EtOH adsorbed on amorphous Al2O3 with 7.2 F per nm², molecular adsorption, coverage 0.90 nm⁻² by r2SCAN+rVV10 (remark: one small patch, and a learned potential made the glass; the surface is metastable, as it has a lower form) => minimum O-Al distance between adsorbate O and surface Al 1.91 Å, largest Δr(C–O) upon adsorption 0.052 Å, largest Δr(C–H) upon adsorption -0.012 Å
O-site F dopant in amorphous InGaZnO (In/Ga/Zn = 5/1/6), nearest neighbors of the original O atom: In (2.03 Å), Zn (2.05 Å), In (2.09 Å), Zn (2.44 Å) by DD-PBE0 (remark: a learned potential made the glass; not checked against measurements; one site in one model) => ΔE_rxn of O vacancy filling (½F2 reference, charge 0 → +1, EF = EC, negative when favored) -3.61 eV, ΔE_rxn of O vacancy filling (½F2 reference, charge +2 → +1, EF = EC, negative when favored) -4.55 eV
amorphous TiO2, reaction Ti-O + H2 → Ti-H + H-O of one molecule with one Ti-O bond, at one 1.92 Å bond picked as typical, with the attacked Ti bonded to 6 O, and the leaving O to 3 Ti at angles of 102° and 160° to the bond by r2SCAN+rVV10 (remark: not checked against measurements; a learned potential made the glass; the search is unsure in glasses with a metal) => E(pre-reaction complex) − E(empty glass) − E(free molecule) 0.34 eV
unimolecular gas-phase decomposition of Ga(NH2)2 to Ga(NH2) + NH2 by r2SCAN-D4//ωB97X-D3(BJ) (remark: not checked against measurements) => BDE at 0 K 1.67 eV
bare TiN(100) surface, reaction Ru(tmm)(CO)3 → Ru(tmm)(CO)2* + CO* (Ru(tmm)(CO)3 = tricarbonyl(trimethylenemethane)ruthenium) at a full inhibitor layer of hexafluoroacetylacetone (enol) (bound by Hhfac → C5HO2F6* + ½ H2; 2.8 per nm²), less one molecule per cell,, 1.78 nm² supercell by r2SCAN+rVV10 (remark: not checked against measurements; its electronic state is in doubt; the inhibitors move aside, over an unknown barrier) => energy of the transition state with respect to the separated reactants 0.57 eV, activation energy from the adsorbed state 1.40 eV, ETS(inhibited) − ETS(uninhibited), each at its best site 1.34 eV, reaction energy from the separated reactants to the adsorbed products 0.29 eV
HCl + Si(CH3)(OSiH3)3 → CH4 + SiCl(OSiH3)3 transition state (gas phase), singlet path; second reactant: a molecular model of a methyl; surface modeled: a low-k organosilicate by ωB97X-D3(BJ) => H-Cl distance (breaking bond) 1.90 Å, Mayer bond order of the scissile hydrogen–chlorine bond 0.25, Si-C distance (breaking bond) 2.18 Å, Mayer bond order of the scissile silicon–carbon bond 0.52, interatomic distance R(H-C) of the incipient bond 1.19 Å, H–C Mayer bond order (forming bond) 0.61
orthorhombic Y2AlGe3 in Pnma, #62, at the r2SCAN equilibrium geometry, lattice constants ordered b < a < c by LAK => ballistic-limit conductance per cross-sectional area, current crossing the (111) plane 0.272 ×10¹⁵ S/m²
NH2/NH-terminated amorphous Si3N4 (4.3 NH2/nm², 4.3 NH/nm²), reaction NH2* + iPrOH → OiPr* + NH3 (iPrOH = isopropanol), 1.16 nm² supercell by r2SCAN+rVV10 (remark: its edge-sharing tetrahedra may be unusually reactive; one patch of a glass that a learned potential made; the slab has a lower form) => d_Si-O (new bond, product state) 1.63 Å
bare AlN(10-10), surface N atom (bonded to 3 Al, and to Si of the adsorbate; 0.2 Å above the adsorbate-free surface's top heavy atom) beside the adsorbed product of the step SiMe3(NMe2) → SiMe3* + NMe2*, coverage 1.08 per nm² by HSE06 ΔSCF on r2SCAN+rVV10 geometries (remark: its lab check passed, but had no case like this; the product may have lower forms) => N 1s core-electron binding energy (CEBE) from the adsorbate-free substrate's vacuum level on a scale anchored to one measured line 401.92 eV, XPS chemical shift of N 1s from the substrate component 0.80 eV
Mo in Im-3m, B trapped at a vacancy, vacancies in equilibrium, under 1 bar each of B2H6 and H2, if no compound forms by r2SCAN+rVV10 on rescaled r2SCAN geometries (remark: not checked against measurements) => base-10 logarithm of the solid solubility of boron at 100 °C in atoms per matrix atom -19.3, base-10 logarithm of the solid solubility of boron at 400 °C in atoms per matrix atom -7.5
the fcc Ir(111) / MnP-type NiSi(010) junction, listed from the bottom up, matched at 13:3 surface cells, strained by up to 2.6%, each crystal's close-packed rows turned from the last one's by 3° by DFT-r2SCAN (remark: this method missed its lab check; an idealized interface) => work of adhesion of NiSi on Ir 4.27 J/m2
a free-standing (100) film of 16 cation layers cut from tetragonal (P42/nmc) ZrO2, indexed on a 3.6 × 3.6 × 5.2 Å cell, bare by r2SCAN+rVV10 (remark: not checked against measurements) => effective coordination number in cation layer 1 from the surface, averaged over both faces 5.6, effective coordination number in cation layer 2 from the surface, averaged over both faces 6.6, effective coordination number in cation layer 3 from the surface, averaged over both faces 6.0, effective coordination number in cation layer 4 from the surface, averaged over both faces 6.7, effective coordination number in cation layer 5 from the surface, averaged over both faces 6.4, effective coordination number in cation layer 6 from the surface, averaged over both faces 6.7
the gas-phase dissociative electron attachment e⁻ + AsH2Ph → AsHPh⁻ + H by PBE0-D3(BJ)//ωB97X-D3(BJ) (remark: not checked against measurements) => minimum energy thermochemically required for the reaction at 0 K 1.47 eV
InGaZnO4 in the amorphous state, O atom (bonded to 2 In and 1 Ga; 3.27 Å from the defect) at an O vacancy holding one H (charge -1; as H on metal; the missing O was bonded to 2 Ga and 1 Zn; nearest metals Ga at 1.6 Å, Zn at 1.6 Å, Ga at 1.9 Å, Zn at 3.6 Å and Ga at 3.8 Å) by DFT-r2SCAN (remark: such values missed their lab check; a learned potential made the glass; metals trap two of the electrons, and in HSE06 such forms are almost never as stable as charge +1; includes a lasting rearrangement of the glass) => oxygen-17 quadrupolar coupling C_Q 4.47 MHz, asymmetry parameter of the nuclear quadrupole interaction 0.30
gas-phase reaction PtCl2(CO)2 → PtCl(CO)2 + Cl by ωB97M(2)//PBE0-D3(BJ) (remark: not checked against measurements) => molar reaction enthalpy at 298 K 331.6 kJ/mol
gas-phase dissociation nPrSH → C2H5 + CH2SH, parent molecule: 1-propanethiol by CCSD(T)//ωB97X-D3(BJ) (remark: not checked against measurements) => BDE at 0 K 3.50 eV
amorphous Ta2O5 with 4.7 OH/nm², reaction O-H* + MoCl5 → O-MoCl4* + HCl, 1.27 nm² supercell by optB88-vdW//r2SCAN+rVV10 (remark: r2SCAN+rVV10 missed its lab check on barriers; a higher saddle may lie on the way; one patch of a glass that a learned potential made; other bonds change too; the slab has a lower form) => energy of the transition state with respect to the separated reactants -2.11 eV
bixbyite In2O3 in Ia-3, #206, vanadium at the In position, C2 site of the In sublattice, net charge +2, 1x10^20 defects per cm^3, ignoring scattering by free electrons and holes by PBEsol (partly with r2SCAN force constants) + T-matrix and Boltzmann transport (remark: the same calculation in r2SCAN missed its lab check on dopants that give free carriers; the defect's scattering is probably a little low) => average phonon-defect scattering rate at 0.5 THz due to force-constant changes only 0.061 ns⁻¹, average phonon-defect scattering rate at 1 THz due to force-constant changes only 0.95 ns⁻¹, average phonon-defect scattering rate at 1.5 THz due to force-constant changes only 5.0 ns⁻¹, average phonon-defect scattering rate at 2 THz due to force-constant changes only 20 ns⁻¹, average phonon-defect scattering rate at 3 THz due to force-constant changes only 100 ns⁻¹, average phonon-defect scattering rate at 4 THz due to force-constant changes only 100 ns⁻¹
gas-phase reaction TaF5 → TaF4 + F by a collision-limit estimate on ωB97M(2)//PBE0-D3(BJ) (remark: not checked against measurements) => log₁₀ of the upper-bound high-pressure-limit rate coefficient in s⁻¹ at 200 °C -45.8, log₁₀ of the upper-bound high-pressure-limit rate coefficient in s⁻¹ at 300 °C -34.7, log₁₀ of the upper-bound high-pressure-limit rate coefficient in s⁻¹ at 400 °C -26.9
hexagonal La2O3 in P-3m1, vacancy of La next to interstitial H, charge -2, atom: O with 1 H at 0.97 Å and 3 La at 2.52 to 2.55 Å, 1.0 Å from the defect by DFT-r2SCAN => ground-state partial charge on oxygen from Bader analysis -1.39 e, Δq_Bader(O) relative to the pristine bulk -0.03 e
Ag in place of one Ta atom 1.3 Å below the Al-terminated Al3Ta(110) surface, Ag relaxes off the site by RPBE on rescaled rev-vdW-DF2 geometries (remark: the same calculation in rev-vdW-DF2 missed its lab check on pure metals) => formation energy of substitutional Ag on the Ta site (referenced to the elemental solids) 1.17 eV, segregation energy relative to the equivalent site 4.0 Å below the surface (negative if this site is favored) -0.43 eV
the reaction Al(CH3)3* + IrF6* → Al(CH3)3F* + IrF5* on Al/Ir-terminated IrAl(110) by RPBE//rev-vdW-DF2 (remark: a bond is so stretched that an adsorbate may be little more than its pieces; the surface itself rearranges; the barrier may be far too high, as the path may not begin at the reactant's lowest pose; only an estimate, as no saddle converged) => Ea relative to separately adsorbed reactants 0.83 eV
CrB-type HfAl in Cmcm, #63 by DFT-PBEsol => cell length a 3.2163 Å, b-axis length 10.7939 Å, unit-cell parameter c 4.262 Å [lab value: a = 3.253, b = 10.822, c = 4.28 Å (on the paper's own axes)]
acetic acid adsorbed on Si(100)-(2×1), with one OH and one H on each dimer, and every OH on the same side of the row, coverage 0.85 per nm², reacted: 1 of its O on 1 Si, 1 of its C on 1 Si, inserted into a surface bond, and in the surface 1 Si-Si bond opened by RPBE-D3//r2SCAN+rVV10 (remark: not checked against measurements; other products may be lower) => reactive adsorption energy E_ads vs. gas-phase adsorbate (more negative = stronger binding) -0.50 eV